MoTlOI4 (space group C2) | r2SCAN+rVV10 (remark: not the ground state) | average spacing between adjacent layers 6.816 Å
Pd5Au4Ag2 (space group P-1, triclinic), (100) face, thickness t = 4.8 Å | DFT (LDA) (remark: doubtful: it includes the strain energy of another functional's geometry) | surface energy σ 2.11 J m⁻²
Mg3CdSc6Ag2 (space group I4mm) | DFT (r2SCAN) | bulk modulus B0 64 GPa
Au2AgInSb (space group P3m1, trigonal) | r2SCAN+SOC | electronic density of states near the Fermi level (within about 0.4 eV) 0.372 states/eV per atom
Ti2MnTe6, sheet | mBEEF | work function φ 5.15 eV
BaPdGa (space group P6_3/mmc, hexagonal) | PET-OMat-S (machine-learned potential) | VRH shear modulus G 9.38 GPa | E_VRH 26.20 GPa | elastic stiffness c11 65.45 GPa | elastic stiffness c12 53.25 GPa | elastic stiffness c13 27.93 GPa | elastic stiffness c33 47.34 GPa
CaMg2Y3 (space group P4/mmm), Cd substituting for Mg, 1 in 8 | SG4 (remark: doubtful: it includes the strain energy of another functional's geometry) | substitution energy -0.49 eV
VSiGe (space group P3_212, trigonal) | DFT (r2SCAN) | electronic density of states near the Fermi level (within about 0.4 eV) 0.462 states/eV per atom | enthalpy of mixing ΔH_mix from the P6222 end members VSi2 and VGe2 35.61 meV/atom
MgCu2SnTe4 (space group P-42m), I substituting for Te, 1 in 16 | DFT (r2SCAN) | substitution energy 0.07 eV
TaIrSi (space group Pnma, orthorhombic), (001) face, thickness t = 10.9 Å | r2SCAN+D3(BJ) | work function φ 4.55 eV
chromium selenide bromide (CrSeBr), sulfur replacing selenium in a sheet, on 1 of 12 sublattice sites | r2SCAN+rVV10 (remark: doubtful: it includes the strain energy of another functional's geometry) | substitution energy -0.45 eV
W3S2Te2Se2 (space group Imm2, orthorhombic) | r2SCAN+rVV10 | ΔEf -0.50 eV atom⁻¹
ZrNiSi (space group I4/mmm, tetragonal) | hybrid DFT (HSE06) (remark: doubtful: it includes the strain energy of another functional's geometry) | ΔEf -0.89 eV atom⁻¹
ZrSnS3Se (space group Pmn21) | r2SCAN+D3(BJ) | calculated bandgap energy 0.33 eV
CaZrO3, (010) film, about 10 Å thick (on the ordered crystal's own axes), with Sr for the outermost Ca | DFT-PBEsol | calculated direct gap Eg,dir 1.449 eV
Bi5SbS3Te6, As substituting for Te (site 2 of 6) in a sheet, 1 in 12 | DFT-PBEsol (remark: doubtful) | work function φ 5.13 eV
BaCaZnSe3 (space group Cmcm, orthorhombic), lanthanum replacing calcium, on 1 of 6 sublattice sites | hybrid DFT (HSE06) | substitution energy 0.41 eV
RbKGeF6 (space group P3m1, trigonal) | DFT-PBEsol | average high-frequency dielectric constant 2.125 | mean long-wavelength refractive index 1.458 | Δn (ne − no) -0.016
TaFeGe (space group P63mc), (11-20) surface, 4.1 Å film | HSEsol | net magnetic moment μ 0.96 μB/atom
CoPt (space group P4/nmm, tetragonal), (001) face, thickness t = 21.7 Å | PBEsol+DMFT | largest persistent d-electron local moment in the paramagnet 1.251 μB | max. d-shell μ_inst 1.784 μB | quasiparticle mass renormalization 2.831
La4Ti3O12 (space group R-3, rhombohedral), indium replacing titanium (site 2 of 2), on 1 of 6 sublattice sites | DFT (r2SCAN) | calculated widest gap in the density of states around EF 2.995 eV | calculated energy separation between the highest filled and lowest empty states 0.000 eV [observed: undoped La4Ti3O12 (R-3): band gap 3.95 eV (powder, diffuse reflectance onset)]
Y5ZrSb6 (space group C2/m), (010) surface, 19.3 Å film | hybrid DFT (HSE06) | calculated bandgap energy 0.00 eV
Y2Pt6Si (space group C2/m, monoclinic), (110) face, thickness t = 9.5 Å | hybrid DFT (HSE06) | calculated bandgap energy 0.00 eV
In3Sn5 (space group Pmmm), neutral In vacancy (next to 2 In and 10 Sn), 32-atom cell | DFT (LDA) | electronic density of states near the Fermi level (within about 0.4 eV) 0.501 states/eV per atom